Calculated properties

Bi3SbTe6, sheet, both in-plane lattice constants changed by -3%
functional: HSE06
calculated band gap: 1.44 eV

Na2H2OS in Pm
functional: PBE
density: 1.745 g/cm³
mean distance to the nearest neighbour: 1.552 Å
lattice constant a: 3.849 Å
lattice constant b: 4.092 Å
lattice constant c: 5.875 Å
β of the conventional cell: 98.96 °

Li2ClF in P4/mmm
functional: PBE
bulk modulus: 41 GPa

CuAlSn in I4mm
functional: PBE
energy of formation: 0.11 eV per atom

calcium fluoride in Pnnm
functional: r2SCAN+D4
volume: 15.7 Å³ per atom
experimental value: CaF2 (Fm-3m): volume 13.59 Å³/atom (298 K, diffraction)

BeCdNCl in P3m1, at a pressure of 5 GPa
functional: PBEsol
volume: 15.8 Å³ per atom

Ga2AlP3 in P3m1
functional: GW (G0W0@PBE)
calculated band gap: 2.15 eV

Os in P63/mmc, +0.75% biaxial strain in the (0001) plane
functional: PBEsol
calculated band gap: 0.00 eV
experimental value: unstrained Os (P63/mmc): band gap 0 eV (a metal, no gap)

TaCoMo in P3m1
functional: RPBE
net moment: 0.70 μB per atom

CoPd3Ni2 in C2/m, -4.5% uniaxial strain along [001]
functional: LDA
longest distance from Pd to its first shell of neighbours: 2.700 Å
mean transverse strain: 1.681 %

PbPd3Se4 in Pmmm, cell parameters taken from PbPd3S4
functional: LDA
mean distance to the nearest neighbour: 2.362 Å
mean distance from the Se site to its first shell of neighbours: 2.323 Å

LiMoPO5 in Pnma
functional: LDA
longest distance from Mo to its first shell of neighbours: 2.097 Å

orthorhombic SZO in Pnma, -0.75% axial strain in the [010] direction
functional: HSEsol
calculated smallest direct gap: 5.365 eV

iron diboride in P6/mmm, +1.2% axial strain in the [0001] direction
functional: CHGNet 0.3.0 (machine-learned potential)
volume: 7.3 Å³ per atom
experimental value: unstrained FeB2 (P6/mmm): volume 8.12 Å³/atom (diffraction)

anatase titania in I41/amd, ε_biax = -1% in the (100) plane
functional: GFN1-xTB (tight binding)
remark: doubtful
mean electron mass: 1.04 electron masses
experimental value: unstrained TiO2 (anatase, I41/amd): electron mass 1 m_e (smallest effective mass, slightly oxygen-deficient)

Sn3GeO8 in C2/m, -1.5% axial strain in the [100] direction
functional: HSE06@PBE
calculated band gap: 2.33 eV

M'-yttrium tantalate
functional: PBE0@PBE
calculated band gap: 6.65 eV
experimental value: optical gap 5.1 eV (at an unstated temperature, from absorption and luminescence, on a powder)

Ge3C in P-4m2
functional: GFN1-xTB (tight binding)
lowest optical phonon at the zone centre (negative if imaginary): 78.41 cm⁻¹

ScInO3 in R3c
functional: RPBE
remark: doubtful: it includes the strain energy of another functional's geometry
energy of formation: -2.34 eV per atom

GeBiSbSe4, sheet
functional: PBE
remark: doubtful
work function: 4.94 eV

Ni4In in P-6m2
functional: PET-OMat-S (machine-learned potential)
volume: 13.1 Å³ per atom

Na2Se3 in Cmc21
functional: PBE+D3(BJ)
volume: 23.8 Å³ per atom

Ca2PH in P-6m2, at a pressure of 6 GPa
functional: optB88-vdW
hole mass (harmonic mean over directions): 1.094 m_e

MnZnS2 in Cm, ε_biax = +1.5% in the (010) plane
functional: RPBE
net moment: 0.00 μB per atom

SnPb3O4 in I4mm, +2.4% biaxial strain parallel to (001), zero out-of-plane strain
functional: HSE06
calculated smallest direct gap: 2.452 eV

Ag2CuSn in P21/m, +1% axial strain in the [001] direction
functional: PET-OMat-S (machine-learned potential)
volume: 17.9 Å³ per atom

Sc2AlP3 in P-6m2, at a pressure of 7.5 GPa
functional: r2SCAN+rVV10
density of states within about 0.2 eV of the Fermi level: 0.160 states/eV per atom

alpha-cobalt
functional: PBE
density of states within about 0.2 eV of the Fermi level: 0.900 states/eV per atom
spin polarisation near the Fermi level: -65.77 %
largest spin moment on one atom: 1.636 μB
experimental value: ordered moment 1.72 μB (for Co, 0 K, neutron diffraction)

SrZnOTe in Cmcm
functional: PBE
lowest optical phonon at the zone centre (negative if imaginary): -202.9 cm⁻¹

Si7C in P-43m, ε_biax = -4.5% in the (001) plane
functional: GFN1-xTB (tight binding)
volume: 18.1 Å³ per atom

Li2CoRhO4 in C2/m
functional: PBE
remark: doubtful
hole mass (harmonic mean over directions): 6.589 m_e

Ru6Rh7Co in P3m1, ε_biax = -2% in the (0001) plane
functional: PBE
net moment: 0.11 μB per atom